Simulation summary

Q: What does RPBE give for a (221)-oriented surface of Co₃Pt₅ (space group Cmmm) (remark: on (221), nearest to Co)?
A: The Ea(O₂(g) dissociative adsorption, RPBE) is 0.08 eV.

Q: What does r2SCAN give for dimanganese trioxide (space group Pbcn)?
A: The largest atomic magnetic moment is 3.20 Bohr magnetons, the saturation magnetization is 0.00 T and the E(lowest non-FM order) − E(FM) is -47 meV per magnetic atom.
In the lab, Mn2O3 (Pbca) shows an ordered moment of 4.2 μB (for Mn, 2 K, neutron powder diffraction).

Q: What does r2SCAN give for a (103)-oriented surface of AgCuAl₂Se₄ (space group I-42m)?
A: The specific surface energy is 0.41 J m-2.

Task: estimate the r2SCAN result for the (100) surface of Sr3Ir2O7 (space group C2/c) (remark: on (100), O next to Sr, H to O and Sr).
Answer: energy barrier for H₂O dissociation from the molecularly adsorbed state (r²SCAN) 0.04 eV

Q: What does optB86b-vdW give for LaY₂O₃(OH)Se (space group R-3m)?
A: The formation energy from the elements is -3.02 eV atom⁻¹.

Q: What does r2SCAN give for Fe₂Co₄PdPt₈Al (space group P4/mmm)?
A: The mass per unit volume is 15.31 g/cc, the E_hull (compound itself excluded from the hull) is 42 meV/atom, the energy of cohesion is 5.41 eV atom⁻¹ and the DOS at the Fermi level is 0.62 per eV per atom.

Q: What does r2SCAN+rVV10 give for CsRbWMo2Tc3Sb3Se3 (space group P21/m)?
A: The mass per unit volume is 6.78 g/cc, the E_hull (compound itself excluded from the hull) is 70 meV/atom and the energy of cohesion is 4.65 eV atom⁻¹.

Task: estimate the r2SCAN+rVV10 result for a (012)-oriented surface of CuGaTeSe (space group I2₁2₁2₁).
Answer: specific surface energy 0.56 J m-2

Q: What does r2SCAN give for ZrCoAl5 (space group P4/mmm)?
A: The formation energy from the elements is -0.49 eV atom⁻¹.

Task: estimate the r2SCAN result for the (-221) surface of Mg11BeSnSi11As24 (space group P1).
Answer: specific surface energy 0.73 J m-2

Q: What does r2SCAN give for LuTi₂Ni₄Pd₅ (space group P4/mmm)?
A: The modulus of rigidity (G) is 81 GPa and the Young's modulus E is 212 GPa.

Task: estimate the r2SCAN, an upper bound result for Ba3SrHf4O12 (space group I4/mmm).
Answer: polar well depth 0.0 meV/atom and barrier height ΔE for switching the polarization from +P to −P 0.0 meV/atom

Q: What does r2SCAN give for a (111)-oriented surface of Cd₁₅Zn₁₆HfSiTe₃₁ (space group Cm) (remark: may be polar)?
A: The specific surface energy is 0.32 J m-2.

Task: estimate the r2SCAN+rVV10 result for the (10-1) surface of Sr4GeTe2 (space group Cc).
Answer: specific surface energy 0.67 J m-2

Q: What does evGW0 give for Li₂HgSn₂F₁₂ (space group P312)?
A: The computed band gap is 7.56 eV.

Task: estimate the r2SCAN+rVV10 result for Ba₂Nd₂Bi₃ (space group R-3m) (remark: 4f moments left out; the magnetic order is undecided).
Answer: largest atomic magnetic moment 0.06 Bohr magnetons, saturation magnetization 0.04 T and abs(P(EF)) 39 %